Relaxed structures from a DFT study of interstitial Au in HfSiO4 (I41/amd)

They can include metastable forms and reference structures, such as a clean host or a free molecule. Learned potentials proposed many of the starting structures, and made any amorphous part.

A periodic cell (AuHf42O168Si42, charge -2, atomic moments summing to 0.8 μB), relaxed in r2SCAN with forces of up to 0.13 eV/Å left:
253
Lattice="-13.1625 0 5.9708 -6.5812 -13.1625 0 3.2906 3.2906 14.927" pbc="T T T"
O -4.484 -8.205 0.344
Si -3.288 -4.933 0.755
O -6.563 -12.748 1.154
O -6.561 -10.295 1.17
O -9.878 -12.736 1.846
O -3.279 -6.147 1.836
O -3.277 -3.718 1.835
Si -6.572 -11.527 2.227
Si -6.568 -4.931 2.244
Hf -3.285 -1.641 2.249
O -7.781 -8.224 2.641
O -5.336 -8.225 2.654
O -5.346 -1.644 2.666
O -1.208 -1.64 2.656
O -11.929 -11.522 3.327
O -7.79 -11.533 3.31
O -7.785 -4.943 3.319
O -5.347 -4.926 3.317
Hf -9.864 -11.516 3.738
Si -6.563 -8.226 3.721
Hf -9.864 -4.941 3.731
Hf -3.277 -4.942 3.741
Si -6.572 -1.63 3.733
O -3.247 -7.015 4.143
O -9.845 -9.444 4.16
O -9.848 -7.013 4.151
O -9.808 -2.878 4.173
O -3.28 -2.86 4.151
O -3.278 -0.426 4.154
O -6.592 -9.455 4.776
O -13.139 -9.44 4.833
O -13.157 -7.017 4.825
O -6.577 -6.997 4.782
O -6.575 -2.845 4.813
O -6.565 -0.416 4.816
O 0.015 -0.425 4.808
Hf -13.161 -11.506 5.227
Hf -6.572 -11.501 5.216
Si -9.861 -8.224 5.237
Hf -13.166 -4.949 5.248
Hf -6.588 -4.917 5.215
Si -9.871 -1.629 5.212
Si -3.283 -1.643 5.229
O -15.229 -11.52 5.641
O -11.081 -11.508 5.641
O -8.648 -11.512 5.642
O -8.668 -4.913 5.614
O -4.497 -4.936 5.639
O -2.059 -4.915 5.625
O -17.654 -11.519 5.654
O -11.093 -4.938 5.652
O -4.507 -8.28 6.222
O -15.212 -8.21 6.324
O -11.074 -8.223 6.307
O -8.648 -8.22 6.321
O -11.082 -1.664 6.302
O -8.653 -1.601 6.295
O -4.502 -1.633 6.301
O -2.065 -1.636 6.304
Si -16.44 -11.519 6.723
Si -9.868 -11.509 6.72
Hf -13.118 -8.228 6.739
Hf -6.57 -8.173 6.701
Si -9.862 -4.937 6.715
Si -3.27 -4.921 6.711
Hf -13.161 -1.648 6.706
Hf -6.578 -1.63 6.712
O -6.696 -6.06 7.037
O -13.161 -10.3 7.144
O -6.554 -10.294 7.125
O -13.149 -6.153 7.141
O -6.573 -3.676 7.136
O -6.581 0.434 7.138
O -0.01 0.434 7.116
O -13.146 -3.72 7.16
O -16.435 -10.3 7.798
O -9.864 -10.296 7.801
O -9.836 -6.153 7.797
O -3.23 -6.121 7.79
O -9.853 -3.719 7.793
O -3.279 -3.687 7.773
O -9.861 0.429 7.804
O -3.299 0.433 7.792
Si -13.163 -11.517 8.219
Si -6.619 -11.513 8.197
Hf -16.418 -8.226 8.219
Hf -9.741 -8.233 8.245
Si -13.143 -4.941 8.223
Si -6.58 -4.919 8.19
Hf -9.865 -1.646 8.199
Hf -3.289 -1.63 8.212
Hf -3.373 -8.185 8.305
O -5.429 -7.773 8.336
O -14.333 -8.228 8.627
O -11.891 -8.231 8.637
O -11.931 -1.644 8.623
O -7.796 -1.649 8.615
O -5.359 -1.636 8.618
O -1.214 -1.622 8.622
O -7.673 -8.308 8.664
O -18.516 -11.524 9.28
O -14.377 -11.524 9.302
O -11.945 -11.517 9.293
O -14.363 -4.943 9.296
O -11.924 -4.946 9.296
O -7.778 -4.938 9.291
O -5.352 -4.919 9.257
O -1.253 1.634 9.271
O 1.156 1.61 9.299
Hf -16.448 -11.513 9.709
Hf -9.876 -11.507 9.709
Si -6.27 -8.29 9.716
Si -13.112 -8.235 9.708
Hf -9.845 -4.94 9.697
Hf -3.266 -4.904 9.687
Si -6.578 -1.656 9.694
Si -13.15 -1.641 9.698
Si 0.003 -1.622 9.7
O -4.618 -8.904 10.042
O -16.395 -9.446 10.092
O -9.836 -9.449 10.126
O -9.815 -7.011 10.112
O -9.857 -2.864 10.106
O -3.278 -2.83 10.107
O -9.866 -0.428 10.118
O -3.295 -0.411 10.12
O -3.279 -6.874 10.15
O -13.143 -9.454 10.786
O -6.785 -9.455 10.845
O -13.14 -7.01 10.78
O -6.471 -7.034 10.799
O -13.154 -2.859 10.775
O -6.57 -2.871 10.774
O -6.587 -0.436 10.764
O 0 -0.416 10.788
Si -3.461 -8.194 11.138
Si -16.412 -8.242 11.197
Si -9.842 -8.225 11.194
Hf -6.549 -4.982 11.184
Hf -13.141 -4.936 11.197
Si -9.864 -1.651 11.186
Si -3.281 -1.627 11.197
Hf -6.581 1.642 11.204
Hf -0.027 1.691 11.21
O -17.664 -11.496 11.593
O -15.238 -11.506 11.644
O -11.06 -4.938 11.598
O -8.631 -4.946 11.6
O -4.493 -4.892 11.616
O -2.05 -4.871 11.633
O -2.087 1.619 11.622
O 2.065 1.616 11.602
O -4.51 1.666 11.611
O -11.075 -8.234 12.245
O -15.209 -8.247 12.277
O -8.661 -8.189 12.308
O -11.085 -1.673 12.261
O -8.65 -1.653 12.267
O -4.498 -1.645 12.272
O -2.068 -1.627 12.28
O -4.511 -8.163 12.407
Si -16.474 -11.496 12.707
Hf -13.155 -8.212 12.694
Hf -6.585 -8.233 12.695
Si -9.846 -4.949 12.678
Si -3.277 -4.908 12.696
Hf -6.571 -1.671 12.669
Hf -13.157 -1.637 12.68
Hf 0.003 -1.623 12.688
Si -3.302 1.645 12.697
O -6.508 0.4 13.043
O -13.177 -10.318 13.144
O -6.578 -10.304 13.133
O -6.583 -6.155 13.11
O -13.123 -6.106 13.068
O -13.15 -3.696 13.094
O -6.572 -3.727 13.103
O 0.001 0.43 13.122
O -9.941 0.39 13.726
O -16.52 -10.316 13.828
O -9.868 -10.3 13.774
O -9.848 -6.151 13.768
O -3.303 -6.091 13.814
O -9.855 -3.734 13.755
O -3.278 -3.687 13.775
O -3.307 0.43 13.775
Hf -9.834 -8.224 14.169
Hf -3.273 -8.207 14.154
Si -13.143 -4.911 14.175
Si -6.573 -4.94 14.185
Hf -9.869 -1.693 14.16
Hf -3.288 -1.635 14.19
Si -6.573 1.572 14.167
Si -0.003 1.643 14.203
O -14.252 -8.055 14.54
O -7.783 -8.223 14.616
O -5.347 -8.237 14.641
O -11.86 -8.124 14.55
O -11.949 -1.653 14.581
O -7.794 -1.678 14.582
O -5.361 -1.662 14.589
O -1.213 -1.635 14.603
O -7.806 1.326 15.18
O -7.79 -4.953 15.265
O -14.353 -4.885 15.258
O -11.925 -4.92 15.252
O -5.361 -4.936 15.268
O -5.368 1.622 15.259
O -1.223 1.637 15.276
O 1.208 1.661 15.286
Si -13.044 -8.099 15.648
Si -6.567 -8.232 15.692
Hf -9.858 -4.967 15.678
Hf -3.278 -4.932 15.674
Si -6.579 -1.683 15.667
Hf -9.966 1.445 15.657
Hf -3.304 1.657 15.691
O -9.915 -0.558 16.04
O -9.852 -9.439 16.098
O -9.854 -7.012 16.101
O -9.856 -2.93 16.098
O -3.278 -2.854 16.091
O -3.285 -0.424 16.094
Au -15.138 -9.738 16.401
O -12.839 -9.311 16.735
O -6.582 -2.903 16.743
O -6.575 -7.016 16.773
O -13.13 -6.922 16.763
O -13.148 -2.836 16.754
O -6.553 -0.505 16.779
Si -9.865 -8.227 17.182
Hf -13.154 -4.893 17.182
Hf -6.568 -4.948 17.175
Si -9.864 -1.72 17.18
Hf -6.597 1.572 17.168
O -8.638 -4.955 17.598
O -11.074 -4.934 17.593
O -4.48 1.67 17.575
O -8.675 1.109 17.671
O -11.085 -1.666 18.249
O -11.054 -8.172 18.29
O -15.292 -7.978 18.323
O -8.655 -1.71 18.263
Hf -13.188 -8.181 18.663
Si -9.859 -4.942 18.672
Si -9.87 1.549 18.656
O -6.636 2.87 19.048
O -13.129 -6.122 19.094
O -13.14 -3.692 19.089
O -9.811 2.821 19.689
O -9.988 0.399 19.813
Si -13.136 -4.91 20.17
O -11.945 -1.65 20.576

A periodic cell (AuHf42O168Si42, atomic moments summing to 0.8 μB), relaxed in r2SCAN:
253
Lattice="-13.1625 0 5.9708 -6.5812 -13.1625 0 3.2906 3.2906 14.927" pbc="T T T"
O -4.513 -8.222 0.341
Si -3.288 -4.934 0.745
O -7.054 -12.57 1.055
O -6.643 -10.209 1.118
O -9.897 -12.729 1.805
O -3.287 -6.151 1.825
O -3.286 -3.716 1.824
Si -6.724 -11.371 2.237
Si -6.576 -4.912 2.241
Hf -3.288 -1.637 2.233
O -1.189 -1.664 2.63
O -7.807 -8.207 2.657
O -5.373 -8.201 2.67
O -5.357 -1.631 2.65
O -11.97 -11.516 3.316
O -7.793 -4.919 3.316
O -5.357 -4.918 3.316
O -7.881 -11.449 3.362
O -5.51 -11.077 3.417
Hf -9.914 -11.514 3.741
Si -6.596 -8.2 3.745
Hf -9.867 -4.945 3.725
Hf -3.287 -4.93 3.731
Si -6.574 -1.639 3.728
O -9.893 -9.444 4.149
O -9.883 -7.014 4.148
O -3.295 -7 4.146
O -9.858 -2.88 4.118
O -3.269 -2.856 4.141
O -3.28 -0.427 4.135
O -13.161 -9.446 4.809
O -13.17 -7.018 4.812
O -6.582 -6.973 4.811
O -6.555 -2.857 4.804
O -6.587 -0.426 4.813
O 0.032 -0.445 4.786
O -6.665 -9.374 4.876
Hf -13.173 -11.512 5.216
Hf -6.611 -11.471 5.237
Si -9.887 -8.23 5.229
Hf -13.166 -4.956 5.217
Hf -6.574 -4.924 5.227
Si -9.859 -1.691 5.226
Si -3.272 -1.64 5.221
O -11.103 -11.523 5.643
O -15.231 -11.423 5.579
O -8.651 -4.959 5.63
O -11.089 -4.948 5.642
O -4.502 -4.929 5.636
O -2.075 -4.948 5.641
O -17.667 -11.542 5.663
O -8.672 -11.524 5.655
O -15.248 -8.239 6.305
O -11.105 -8.238 6.306
O -8.679 -8.217 6.318
O -4.517 -8.22 6.303
O -11.075 -1.776 6.299
O -8.626 -1.746 6.291
O -4.492 -1.644 6.294
O -2.067 -1.623 6.312
Si -16.399 -11.509 6.704
Si -9.887 -11.525 6.725
Hf -13.173 -8.236 6.721
Hf -6.6 -8.211 6.723
Si -9.864 -4.983 6.709
Si -3.29 -4.937 6.719
Hf -13.208 -1.707 6.686
Hf -6.548 -1.648 6.708
O -13.173 -10.306 7.134
O -6.576 -10.303 7.135
O -13.162 -6.17 7.134
O -6.582 -6.148 7.133
O -13.208 -3.759 7.09
O -6.564 -3.721 7.129
O -6.583 0.425 7.136
O 0.012 0.426 7.124
O -9.448 0.402 7.699
O -16.45 -10.319 7.819
O -9.883 -10.307 7.801
O -9.881 -6.187 7.797
O -3.297 -6.152 7.8
O -9.817 -3.786 7.809
O -3.28 -3.719 7.795
O -3.299 0.424 7.803
Si -13.159 -11.519 8.216
Hf -16.467 -8.221 8.213
Hf -9.884 -8.243 8.214
Hf -3.301 -8.227 8.213
Si -13.164 -4.949 8.208
Si -6.575 -4.935 8.213
Hf -9.741 -1.776 8.213
Hf -3.265 -1.645 8.209
Au -11.669 0.101 8.186
Si 0.005 1.637 8.209
O -14.39 -8.231 8.625
O -11.957 -8.239 8.628
O -7.806 -8.231 8.626
O -5.371 -8.227 8.625
O -7.728 -1.692 8.613
O -5.323 -1.641 8.625
O -1.198 -1.646 8.622
O -11.902 -2.106 8.739
O -14.35 -11.473 9.331
O -11.937 -11.523 9.289
O -14.378 -4.937 9.288
O -11.946 -4.947 9.287
O -7.79 -4.949 9.294
O -5.359 -4.933 9.289
O -1.214 1.638 9.285
O 1.219 1.64 9.291
Hf -16.403 -11.472 9.734
Si -13.174 -8.231 9.706
Si -6.587 -8.231 9.702
Hf -9.867 -4.965 9.711
Hf -3.29 -4.934 9.703
Si -13.161 -1.716 9.718
Si -6.529 -1.651 9.711
Si 0.019 -1.648 9.7
Hf -3.286 1.639 9.702
O -9.881 -9.453 10.12
O -16.43 -9.426 10.127
O -9.884 -7.022 10.119
O -3.293 -7.01 10.119
O -9.757 -2.889 10.132
O -3.275 -2.86 10.115
O -9.762 -0.438 10.119
O -3.271 -0.428 10.118
O -13.164 -9.441 10.794
O -6.588 -9.448 10.779
O -13.175 -7.014 10.784
O -6.584 -7.013 10.781
O -13.258 -2.881 10.847
O -6.553 -2.863 10.789
O -6.566 -0.427 10.778
O 0.016 -0.431 10.778
Si -16.458 -8.207 11.204
Si -9.887 -8.237 11.197
Si -3.292 -8.229 11.195
Hf -13.169 -4.946 11.207
Hf -6.583 -4.937 11.195
Si -9.824 -1.655 11.195
Si -3.276 -1.645 11.195
Hf -6.566 1.649 11.204
Hf 0.003 1.644 11.191
O -17.662 -11.539 11.586
O -15.236 -11.5 11.617
O -8.657 -4.956 11.612
O -11.089 -4.93 11.604
O -4.51 -4.923 11.604
O -2.077 -4.917 11.6
O -4.501 1.643 11.607
O -2.069 1.648 11.607
O 2.078 1.66 11.612
O -11.068 -1.666 12.245
O -15.245 -8.216 12.285
O -11.103 -8.23 12.276
O -8.671 -8.229 12.273
O -4.514 -8.233 12.269
O -8.633 -1.649 12.3
O -4.494 -1.638 12.273
O -2.062 -1.642 12.275
Hf -13.172 -8.23 12.694
Hf -6.605 -8.216 12.679
Si -9.875 -4.939 12.688
Si -3.292 -4.915 12.678
Hf -13.149 -1.648 12.685
Hf -6.566 -1.645 12.693
Hf 0.006 -1.649 12.684
Si -9.882 1.639 12.689
Si -3.286 1.649 12.685
O -13.162 -10.303 13.106
O -6.586 -10.298 13.101
O -13.162 -6.158 13.105
O -6.603 -6.135 13.085
O -13.151 -3.724 13.12
O -6.584 -3.712 13.101
O -6.58 0.429 13.102
O -0.007 0.427 13.091
O -3.291 -6.131 13.749
O -16.471 -10.304 13.765
O -9.879 -10.299 13.764
O -9.888 -6.154 13.768
O -9.871 -3.723 13.767
O -3.288 -3.7 13.761
O -9.872 0.423 13.766
O -3.288 0.434 13.764
Hf -9.891 -8.225 14.178
Hf -3.348 -8.193 14.166
Si -13.16 -4.943 14.189
Si -6.59 -4.93 14.177
Hf -9.859 -1.651 14.179
Hf -3.282 -1.628 14.179
Si -6.583 1.643 14.184
Si -0.017 1.642 14.17
O -5.444 -8.138 14.523
O -14.39 -8.236 14.598
O -11.96 -8.233 14.6
O -7.84 -8.227 14.592
O -11.93 -1.647 14.587
O -7.791 -1.649 14.601
O -5.357 -1.644 14.592
O -1.215 -1.639 14.595
O 1.199 1.616 15.249
O -14.38 -4.945 15.263
O -11.947 -4.947 15.269
O -7.805 -4.936 15.258
O -5.374 -4.919 15.255
O -7.801 1.643 15.26
O -5.368 1.644 15.264
O -1.225 1.646 15.255
Si -13.176 -8.235 15.681
Si -6.613 -8.215 15.658
Hf -9.877 -4.937 15.674
Hf -3.3 -4.887 15.661
Si -6.573 -1.647 15.673
Hf -9.871 1.645 15.674
Hf -3.293 1.655 15.67
O -16.454 -9.445 16.085
O -9.885 -9.442 16.081
O -9.885 -7.007 16.085
O -9.868 -2.862 16.084
O -3.289 -2.834 16.086
O -9.867 -0.427 16.089
O -3.286 -0.41 16.086
O -6.601 -7.006 16.747
O -6.577 -0.43 16.746
O -13.175 -9.451 16.763
O -13.177 -7.016 16.757
O -13.151 -2.865 16.75
O -6.575 -2.862 16.755
Si -9.892 -8.226 17.158
Hf -13.167 -4.941 17.167
Hf -6.587 -4.937 17.167
Si -9.867 -1.646 17.164
Hf -6.576 1.639 17.171
O -11.095 -4.939 17.583
O -8.661 -4.934 17.577
O -8.649 1.646 17.583
O -4.501 1.649 17.579
O -11.106 -8.234 18.23
O -11.084 -1.652 18.243
O -8.652 -1.649 18.246
O -15.246 -8.234 18.252
Hf -13.176 -8.231 18.664
Si -9.876 -4.94 18.657
Si -9.866 1.654 18.66
O -13.193 -6.148 19.065
O -13.168 -3.72 19.073
O -6.567 2.846 19.104
O -9.889 0.423 19.728
O -9.851 2.852 19.763
Si -13.174 -4.938 20.151
O -11.95 -1.657 20.555

A periodic cell (AuHf42O168Si42, charge +2, atomic moments summing to 0.9 μB), relaxed in r2SCAN:
253
Lattice="-13.1625 0 5.9708 -6.5812 -13.1625 0 3.2906 3.2906 14.927" pbc="T T T"
O -4.507 -8.214 0.329
Si -3.294 -4.914 0.74
O -6.658 -10.24 1.106
O -6.925 -12.675 1.26
O -9.867 -12.724 1.823
O -3.29 -6.128 1.822
O -3.296 -3.703 1.826
Si -6.583 -4.909 2.246
Hf -3.333 -1.637 2.249
Si -6.78 -11.326 2.27
O -5.365 -8.218 2.647
O -1.228 -1.707 2.639
O -7.795 -8.225 2.657
O -5.38 -1.63 2.659
O -5.426 -11.414 3.242
O -11.959 -11.517 3.309
O -7.8 -4.92 3.323
O -5.366 -4.921 3.322
O -7.878 -11.371 3.406
Si -6.576 -8.216 3.736
Hf -9.871 -4.944 3.727
Hf -3.295 -4.916 3.737
Si -6.595 -1.641 3.736
Hf -9.927 -11.502 3.753
O -9.898 -9.441 4.146
O -9.875 -7.01 4.147
O -3.298 -6.992 4.143
O -9.881 -2.86 4.146
O -3.293 -2.848 4.146
O -3.283 -0.419 4.143
O 0.008 -0.413 4.741
O -13.142 -9.45 4.804
O -6.555 -9.444 4.813
O -13.164 -7.026 4.805
O -6.581 -7.005 4.816
O -6.578 -2.857 4.815
O -6.594 -0.427 4.82
Hf -13.126 -11.514 5.204
Si -9.877 -8.228 5.226
Hf -13.171 -4.987 5.2
Hf -6.577 -4.934 5.228
Si -9.844 -1.655 5.223
Si -3.277 -1.634 5.227
Hf -6.61 -11.512 5.275
O -11.083 -11.523 5.647
O -17.607 -11.404 5.635
O -15.166 -11.385 5.563
O -8.657 -4.954 5.635
O -11.097 -4.947 5.645
O -4.507 -4.926 5.638
O -2.076 -4.93 5.638
O -8.657 -11.53 5.673
O -15.24 -8.227 6.299
O -11.089 -8.234 6.309
O -8.654 -8.243 6.299
O -4.512 -8.206 6.31
O -11.093 -1.694 6.311
O -8.649 -1.714 6.326
O -4.494 -1.636 6.302
O -2.059 -1.628 6.301
Si -9.874 -11.528 6.739
Si -16.313 -11.35 6.661
Hf -13.158 -8.247 6.718
Hf -6.585 -8.217 6.724
Si -9.87 -4.995 6.708
Si -3.291 -4.929 6.718
Hf -13.3 -1.819 6.693
Hf -6.539 -1.653 6.713
O -13.154 -10.311 7.137
O -6.57 -10.309 7.132
O -13.164 -6.19 7.129
O -6.584 -6.151 7.131
O -13.195 -3.79 7.107
O -6.577 -3.72 7.133
O -6.589 0.421 7.14
O 0.017 0.43 7.122
Au -11.513 0.221 7.57
O -9.513 0.486 7.713
O -16.402 -10.257 7.834
O -9.877 -10.31 7.808
O -9.872 -6.191 7.799
O -3.293 -6.144 7.798
O -9.851 -3.787 7.81
O -3.283 -3.712 7.796
O -3.294 0.419 7.81
Si -13.136 -11.523 8.217
Hf -9.876 -8.252 8.213
Hf -16.45 -8.166 8.213
Hf -3.297 -8.213 8.209
Si -13.166 -4.991 8.219
Si -6.579 -4.938 8.213
Hf -3.267 -1.647 8.218
Si 0.009 1.64 8.219
Hf -9.735 -1.828 8.256
O -14.383 -8.23 8.628
O -11.948 -8.243 8.628
O -7.801 -8.235 8.622
O -5.368 -8.224 8.624
O -11.95 -1.856 8.644
O -7.746 -1.682 8.638
O -5.335 -1.643 8.623
O -1.199 -1.639 8.619
O -14.345 -11.494 9.319
O -11.929 -11.526 9.298
O -11.942 -4.95 9.284
O -14.381 -4.949 9.292
O -7.799 -4.94 9.291
O -5.364 -4.935 9.291
O -1.211 1.639 9.289
O 1.222 1.644 9.298
Si -13.165 -8.235 9.706
Si -6.585 -8.226 9.703
Hf -9.866 -4.992 9.725
Hf -3.289 -4.924 9.697
Si -13.186 -1.697 9.71
Si -6.527 -1.649 9.72
Si 0.016 -1.639 9.701
Hf -3.279 1.637 9.711
Hf -16.356 -11.445 9.765
O -9.873 -9.455 10.123
O -16.451 -9.42 10.136
O -9.878 -7.029 10.12
O -3.289 -7 10.116
O -9.812 -2.876 10.127
O -3.281 -2.855 10.117
O -9.882 -0.433 10.052
O -3.276 -0.427 10.121
O -13.165 -9.447 10.791
O -6.583 -9.44 10.786
O -13.165 -7.016 10.784
O -6.586 -7.011 10.784
O -13.196 -2.874 10.817
O -6.557 -2.862 10.793
O -6.563 -0.422 10.781
O 0.016 -0.422 10.779
Si -16.458 -8.193 11.208
Si -9.884 -8.242 11.201
Si -3.289 -8.219 11.182
Hf -13.167 -4.953 11.208
Hf -6.578 -4.936 11.197
Si -9.865 -1.625 11.183
Si -3.284 -1.641 11.2
Hf -6.545 1.65 11.215
Hf 0 1.65 11.197
O -17.659 -11.518 11.572
O -15.241 -11.507 11.611
O -8.655 -4.952 11.608
O -11.085 -4.935 11.602
O -4.507 -4.915 11.601
O -2.071 -4.911 11.599
O -4.498 1.647 11.613
O -2.069 1.652 11.612
O 2.075 1.68 11.63
O -11.091 -1.634 12.246
O -15.24 -8.209 12.28
O -11.098 -8.23 12.278
O -8.667 -8.227 12.276
O -4.506 -8.217 12.274
O -8.651 -1.606 12.261
O -4.502 -1.634 12.278
O -2.07 -1.636 12.279
Si -16.468 -11.511 12.694
Hf -13.167 -8.226 12.691
Hf -6.613 -8.216 12.678
Si -9.871 -4.932 12.688
Si -3.288 -4.898 12.671
Hf -13.156 -1.659 12.695
Hf -6.573 -1.643 12.693
Hf -0.003 -1.64 12.681
Si -3.283 1.655 12.692
O -13.168 -10.3 13.106
O -6.596 -10.289 13.106
O -13.162 -6.152 13.101
O -6.578 -6.146 13.1
O -13.153 -3.721 13.109
O -6.588 -3.713 13.099
O -6.586 0.434 13.103
O -0.021 0.435 13.094
O -3.292 -6.124 13.74
O -16.47 -10.292 13.764
O -9.88 -10.291 13.767
O -9.879 -6.145 13.768
O -9.869 -3.707 13.756
O -3.288 -3.695 13.766
O -9.884 0.434 13.765
O -3.293 0.441 13.771
Hf -3.352 -8.157 14.11
Hf -9.885 -8.217 14.177
Si -13.159 -4.938 14.185
Si -6.583 -4.927 14.179
Hf -9.864 -1.641 14.176
Hf -3.29 -1.618 14.179
Si -6.593 1.648 14.186
Si -0.051 1.649 14.168
O -14.388 -8.23 14.592
O -11.954 -8.228 14.596
O -7.812 -8.222 14.587
O -5.385 -8.204 14.572
O -11.934 -1.64 14.584
O -7.797 -1.639 14.59
O -5.365 -1.635 14.595
O -1.22 -1.627 14.593
O -14.377 -4.935 15.26
O -11.944 -4.936 15.263
O -7.797 -4.929 15.259
O -5.364 -4.915 15.257
O -7.809 1.648 15.268
O 1.169 1.619 15.251
O -5.38 1.651 15.268
O -1.244 1.659 15.265
Si -13.173 -8.228 15.668
Si -6.602 -8.217 15.666
Hf -9.87 -4.927 15.667
Hf -3.295 -4.863 15.658
Si -6.582 -1.638 15.673
Hf -9.875 1.652 15.682
Hf -3.312 1.658 15.671
O -16.454 -9.439 16.085
O -9.875 -9.439 16.076
O -9.869 -7.002 16.076
O -9.868 -2.852 16.078
O -3.292 -2.832 16.09
O -9.869 -0.416 16.092
O -3.296 -0.406 16.092
O -13.175 -7.01 16.748
O -6.586 -7.003 16.746
O -13.154 -2.854 16.749
O -13.179 -9.439 16.759
O -6.581 -2.853 16.756
O -6.59 -0.422 16.755
Si -9.88 -8.22 17.145
Hf -13.16 -4.921 17.158
Hf -6.586 -4.926 17.163
Si -9.87 -1.641 17.161
Hf -6.588 1.646 17.166
O -11.087 -4.939 17.574
O -8.654 -4.933 17.569
O -8.652 1.67 17.609
O -4.524 1.655 17.589
O -11.09 -8.229 18.217
O -11.086 -1.651 18.244
O -8.658 -1.645 18.249
O -15.252 -8.226 18.258
Hf -13.146 -8.199 18.616
Si -9.869 -4.947 18.647
Si -9.872 1.674 18.68
O -13.169 -6.131 19.053
O -13.162 -3.702 19.067
O -6.563 2.89 19.124
O -9.905 0.425 19.74
O -9.861 2.865 19.809
Si -13.164 -4.917 20.141
O -11.948 -1.637 20.559
